Formula, Symmetry, System, Method, Remark, Result, observed
η-Cu2In, -, pressure: 10 GPa, r²SCAN, -, unit-cell edge length a 4.312 Å; cell parameter along the c axis 5.168 Å; crystal density 9.654 g/cm³; average nearest-neighbor distance 2.521 Å; first-shell ⟨d⟩ at the Cu site 2.732 Å, "Cu2In (NiAs type, P63/mmc) at ambient pressure: a = 4.29 Å (room-temperature phase)"
Ti3Pb, "P63/mmc, No. 194", +3.6% (0001) biaxial strain, r²SCAN, -, unit-cell edge length a 6.170 Å; cell parameter along the c axis 4.680 Å; crystal density 7.550 g/cm³; average nearest-neighbor distance 2.917 Å; shortest Ti–X distance (X in the first shell) 2.893 Å; maximum distance from Ti to its first-shell neighbors 3.223 Å, -
Ta5CN4, "R-3m, No. 166", pressure: 1.5 GPa, GGA-PBEsol, -, unit-cell edge length a 3.108 Å; cell parameter along the c axis 37.93 Å; crystal density 15.28 g/cm³; average nearest-neighbor distance 2.180 Å; shortest Ta–X distance (X in the first shell) 2.167 Å; maximum distance from Ta to its first-shell neighbors 2.249 Å, -
HfPtSe4, P2/m, at 8 GPa, PBE+D3(BJ), -, unit-cell edge length a 5.504 Å; unit-cell edge length b 3.662 Å; cell parameter along the c axis 5.795 Å; crystal density 9.815 g/cm³; average nearest-neighbor distance 2.557 Å; shortest Pt–X distance (X in the first shell) 2.506 Å, -
AgGa2, P4/mmm, -, GGA-PBE, -, unit-cell edge length a 3.020 Å; cell parameter along the c axis 6.215 Å; crystal density 7.247 g/cm³; average nearest-neighbor distance 2.635 Å, -
CuO (copper(II) oxide), "P42/mmc, No. 131", uniaxially strained by +2% along [110], GGA-PBE, -, unit-cell edge length a 2.954 Å; cell parameter along the c axis 5.145 Å; crystal density 5.889 g/cm³; average nearest-neighbor distance 1.959 Å; shortest O–X distance (X in the first shell) 1.959 Å; maximum distance from O to its first-shell neighbors 1.959 Å, "unstrained CuO (tenorite, C2/c): density = 6.51 g/cm³ (X-ray density)"
B20 nickel monosilicide, "P213, No. 198", uniaxially strained by -4.5% along [111], GGA-PBE, -, unit-cell edge length a 4.504 Å; crystal density 6.325 g/cm³; average nearest-neighbor distance 2.362 Å; shortest Si–X distance (X in the first shell) 2.311 Å; maximum distance from Si to its first-shell neighbors 2.454 Å; ⟨ε⊥⟩ 1.706 %, unstrained NiSi (Pnma): density = 5.99 g/cm³
NbSbBr, "P3m1, No. 156", +0.5% (0001) biaxial strain, PBE+D3(BJ), -, unit-cell edge length a 3.260 Å; cell parameter along the c axis 7.563 Å; crystal density 7.029 g/cm³; average nearest-neighbor distance 2.742 Å; shortest Sb–X distance (X in the first shell) 2.965 Å; maximum distance from Sb to its first-shell neighbors 3.260 Å, -
FeCo3, "Pmmm, No. 47", uniaxially strained by -2% along [010], GGA-PBEsol, -, unit-cell edge length a 2.490 Å; unit-cell edge length b 3.405 Å; cell parameter along the c axis 4.973 Å; crystal density 9.164 g/cm³; average nearest-neighbor distance 2.442 Å; shortest Fe–X distance (X in the first shell) 2.460 Å, -
CsCu3S2, P-3m1, -, GGA-PBE, -, unit-cell edge length a 5.414 Å; crystal density 3.755 g/cm³; average nearest-neighbor distance 2.421 Å, -
HfZrTi2O8, Pm, -1% uniaxial strain along [001], GGA-PBE, -, unit-cell edge length a 6.278 Å; unit-cell edge length b 3.911 Å; cell parameter along the c axis 9.287 Å; crystal density 3.594 g/cm³; average nearest-neighbor distance 1.897 Å; shortest Hf–X distance (X in the first shell) 1.934 Å, -
ordered GeSn1.5Si0.5N4, "Pm, No. 6", -0.75% (100) biaxial strain, r²SCAN, -, unit-cell edge length a 8.396 Å; unit-cell edge length b 3.192 Å; cell parameter along the c axis 8.372 Å; crystal density 5.442 g/cm³; average nearest-neighbor distance 1.858 Å; shortest N–X distance (X in the first shell) 1.729 Å, -
wurtzite beryllia, "P63mc, No. 186", uniaxially strained by +2% along [11-20], GGA-PBEsol, -, unit-cell edge length a 2.699 Å; cell parameter along the c axis 4.365 Å; crystal density 2.980 g/cm³; average nearest-neighbor distance 1.647 Å; shortest O–X distance (X in the first shell) 1.647 Å; maximum distance from O to its first-shell neighbors 1.659 Å, "unstrained BeO (wurtzite, P63mc): a = 2.7, c = 4.38 Å, density = 3.01 g/cm³ (X-ray density)"
Ba2OI2, "Cmmm, No. 65", -, GGA-PBE, -, unit-cell edge length a 6.189 Å; unit-cell edge length b 14.99 Å; cell parameter along the c axis 3.891 Å; crystal density 5.007 g/cm³; average nearest-neighbor distance 3.064 Å; shortest Ba–X distance (X in the first shell) 2.625 Å, -
LiAuTe, "Cmcm, No. 63", -, GGA-PBEsol, doubtful, unit-cell edge length a 4.697 Å; cell parameter along the c axis 7.396 Å, -
Nb5MoC3N3, "P3m1, No. 156", +1.5% (0001) biaxial strain, r²SCAN, -, unit-cell edge length a 3.058 Å; cell parameter along the c axis 16.37 Å; crystal density 7.999 g/cm³; average nearest-neighbor distance 2.200 Å; shortest Nb–X distance (X in the first shell) 2.175 Å; maximum distance from Nb to its first-shell neighbors 2.321 Å, -
HgInGaSe4, "Aem2, No. 39", pressure: 0.5 GPa, GGA-PBEsol, -, unit-cell edge length a 8.035 Å; unit-cell edge length b 7.952 Å; cell parameter along the c axis 11.46 Å; crystal density 6.362 g/cm³; average nearest-neighbor distance 2.490 Å; shortest Se–X distance (X in the first shell) 2.400 Å, -
In2GaAlO6, R3, +1.5% uniaxial strain along [0001], GGA-PBE, -, unit-cell edge length a 5.214 Å; cell parameter along the c axis 14.44 Å; crystal density 6.186 g/cm³; average nearest-neighbor distance 1.987 Å; shortest In–X distance (X in the first shell) 2.129 Å; maximum distance from In to its first-shell neighbors 2.334 Å, -
In2GaAl3P6, "P-4m2, No. 115", -2% (110) biaxial strain, GGA-PBEsol, -, unit-cell edge length a 3.958 Å; cell parameter along the c axis 16.47 Å; crystal density 3.648 g/cm³; average nearest-neighbor distance 2.385 Å; shortest Ga–X distance (X in the first shell) 2.371 Å; maximum distance from Ga to its first-shell neighbors 2.371 Å, -
Bi2Sb2Se3Te3, R3m, -1% uniaxial strain along [1-100], PBE+D3(BJ), -, unit-cell edge length a 4.177 Å; cell parameter along the c axis 58.52 Å; crystal density 7.172 g/cm³; average nearest-neighbor distance 2.975 Å; shortest Sb–X distance (X in the first shell) 2.973 Å; maximum distance from Sb to its first-shell neighbors 3.015 Å, -
BaFe2P2O8, "P-1, No. 2", -, PBE+U, -, unit-cell edge length a 4.923 Å; unit-cell edge length b 4.940 Å; cell parameter along the c axis 8.426 Å, -
LiAuO, "Fddd, No. 70", pressure: 20 GPa, GGA-PBE, -, unit-cell edge length a 7.687 Å; unit-cell edge length b 7.417 Å; cell parameter along the c axis 9.223 Å; crystal density 11.11 g/cm³; average nearest-neighbor distance 1.942 Å; shortest Au–X distance (X in the first shell) 2.077 Å, -
cubic perovskite lanthanum titanium trioxide, -, -, GGA-PBEsol, -, unit-cell edge length a 3.907 Å; crystal density 6.537 g/cm³; average nearest-neighbor distance 2.115 Å, a = 3.92 Å (diffraction)
Sr2TiRuO6, "I4/m, No. 87", -0.5% (001) biaxial strain, GGA-PBE, -, unit-cell edge length a 5.545 Å; cell parameter along the c axis 7.948 Å; crystal density 5.709 g/cm³; average nearest-neighbor distance 2.104 Å; shortest O–X distance (X in the first shell) 1.958 Å; maximum distance from O to its first-shell neighbors 1.995 Å, -
Rb3Cr2F9, "P63/mmc, No. 194", -, PBE+U, -, unit-cell edge length a 6.111 Å; cell parameter along the c axis 15.14 Å, -
NiAs-type nickel bismuthide, "P63/mmc, No. 194", -0.8% (11-20) biaxial strain, GGA-PBEsol, -, unit-cell edge length a 4.090 Å; cell parameter along the c axis 5.128 Å; crystal density 11.87 g/cm³; average nearest-neighbor distance 2.625 Å; shortest Ni–X distance (X in the first shell) 2.564 Å; maximum distance from Ni to its first-shell neighbors 2.700 Å, "unstrained NiBi (NiAs type, P63/mmc): a = 4.078, c = 5.371 Å"
Mg7V, I4/mmm, +1.2% biaxial strain in the (110) plane, GGA-PBE, -, unit-cell edge length a 6.270 Å; cell parameter along the c axis 8.818 Å; crystal density 2.118 g/cm³; average nearest-neighbor distance 3.105 Å; shortest Mg–X distance (X in the first shell) 3.105 Å; maximum distance from Mg to its first-shell neighbors 3.148 Å, -
PbNi2O3, "Cmmm, No. 65", pressure: 4 GPa, r²SCAN, -, unit-cell edge length a 3.710 Å; unit-cell edge length b 11.59 Å; cell parameter along the c axis 3.612 Å; crystal density 7.967 g/cm³; average nearest-neighbor distance 1.987 Å; shortest Ni–X distance (X in the first shell) 1.862 Å, -
YNbO4 (yttrium orthoniobate), "P21, No. 4", -0.8% (100) biaxial strain, GGA-PBEsol, -, unit-cell edge length a 5.190 Å; unit-cell edge length b 5.135 Å; cell parameter along the c axis 5.291 Å; crystal density 5.846 g/cm³; average nearest-neighbor distance 2.015 Å; shortest Nb–X distance (X in the first shell) 1.928 Å, unstrained YNbO4 (C2/c): density = 5.52 g/cm³
EuNi2Ga, Pnma, -, PBE+U, -, unit-cell edge length a 7.238 Å; unit-cell edge length b 6.387 Å; cell parameter along the c axis 6.181 Å, -
TlGaSSe, "P3m1, No. 156", +1.5% (0001) biaxial strain, PBE+D3(BJ), -, unit-cell edge length a 3.924 Å; cell parameter along the c axis 15.92 Å; crystal density 6.025 g/cm³; average nearest-neighbor distance 2.556 Å; shortest S–X distance (X in the first shell) 2.450 Å; maximum distance from S to its first-shell neighbors 2.598 Å, -
Mg6ZnS7, "R-3m, No. 166", uniaxially strained by +2% along [0001], GGA-PBEsol, -, unit-cell edge length a 3.631 Å; cell parameter along the c axis 63.72 Å; crystal density 2.982 g/cm³; average nearest-neighbor distance 2.582 Å; shortest Zn–X distance (X in the first shell) 2.541 Å; maximum distance from Zn to its first-shell neighbors 2.541 Å, -